Simulation summary

We ran r²SCAN on the BaSrAuSi3(012) surface [Fmmm] and found that its surface energy per unit area is 0.79 J m⁻².
When Bi2TiO5 [Cmc21] is calculated with G0W0 from r2SCAN, the offset of the lowest direct bandgap above the fundamental bandgap in one-shot GW before excitonic corrections is 0.00 eV.
When Au2HfIn (Fm-3m) is measured, the volume is 17.28 Å³/atom (diffraction). We ran r²SCAN on Au2HfIn [Fm-3m] and found that its mean atomic volume is 19.0 Å³ per atom.
We ran r²SCAN on LiSc3S4 [Cmmm] and found that its shear modulus of elasticity is 60 GPa and its modulus of elasticity in tension is 146 GPa.
We ran r²SCAN on Dy4P3 [R-3m] (remark: 4f moments left out) and found that its magnetic moment per atom is 0.00 μ_B/atom.
We ran AMSET without the carriers' screening of phonons (r2SCAN's bands fitted to HSE06's, with spin-orbit coupling) on AsSe2 [C2] and found that its n-type carrier mobility at 600 K computed with AMSET is 12 cm²/(V s), its AMSET-calculated power factor (PF) at 600 K, maximised over electron concentration is 15.0 μW/(cm K²), its AMSET-predicted Seebeck coefficient α at 600 K for 10¹⁹ cm⁻³ electron doping is -465 μV/K, its maximum n-type thermoelectric figure of merit at 600 K for an assumed κL is 0.65, its electron drift mobility along the second-best axis at T = 600 K from AMSET is 12 cm²/(V s) and its inverse electron lifetime due to polar phonons in the impurity-free crystal at 600 K is 118.8 per ps.
We ran Boltzmann equation in the hybrid HSE06 on stannite-type Cu2FeGeSe4 (remark: without scattering by spins) and found that its κL,max/κL,min at 300 K (HSE06, BTE) is 1.10, its lowest directional lattice thermal conductivity at 300 K from the Boltzmann transport equation with HSE06 is 5.40 W/(m·K) and its average lattice thermal conductivity at 300 K (HSE06) is 5.74 W/(m·K).
When YMoN2 [P-1] is calculated with r²SCAN, the bulk modulus K is 235 GPa.